Computed values

Within PBEsol, Al2Y in I4/mmm, #139 (using the Mg2Y cell parameters) is found to have a density of states within about 0.2 eV of the Fermi level of 0.940 states/eV per atom, a mean Fermi velocity of 5.056 10⁵ m/s, a Drude plasma energy (mean over directions) of 5.975 eV, a Drude plasma energy (in the basal plane) of 6.489 eV, a Drude plasma energy (along c) of 4.783 eV and a resistivity times mean free path, ρλ (mean over directions) of 9.719 10⁻¹⁶ Ω m².

Al4AsBi3 in Pmm2, #25 was studied in LDA, where its calculated band gap equals 0.2 eV.

Within HSE06, In3Se2S2 in C2/m, #12 (biaxially strained by -4.5% in the (001) plane) is found to have a calculated band gap of 0.0 eV.

Ca2MgPAs in Cmc2_1, #36 was studied in optB88-vdW, where its volume equals 25 Å³ per atom.

Within WC, HgHf2Ti in P4/mmm, #123 is found to have a formation energy of -0.2 eV per atom.

Within PBEsol, CaYIrRh3 in R3m, #160 (remark: without LO-TO splitting) is found to have a highest zone-center phonon frequency of 264 cm⁻¹.

Within r²SCAN, rhombohedral Bi in R-3m is found to have a volume of 37 Å³ per atom. When it is measured, the volume is 35.07 Å³/atom (78 K, diffraction).

Within SevenNet-0 (machine-learned potential), K2CdPbO4 in I-42m, #121 (remark: without LO-TO splitting) is found to have a highest zone-center phonon frequency of 530 cm⁻¹.

RbKCa2Sb2 in P4mm, #99 was studied in PBEsol (remark: doubtful), where its hole mass (harmonic mean over directions) equals 2.514 m_e.

Within HSE06, Cd3HgSTe3 in Pm, #6 (remark: without LO-TO splitting) is found to have a highest zone-center phonon frequency of 242 cm⁻¹.

CdZn2Te3 in Cmc2_1, #36 was studied in TM (remark: doubtful: it includes the strain energy of another functional's geometry), where its formation energy equals -0.3 eV per atom.

Within PBEsol, LiVOsSi in F-43m is found to have a formation energy of -0.5 eV per atom.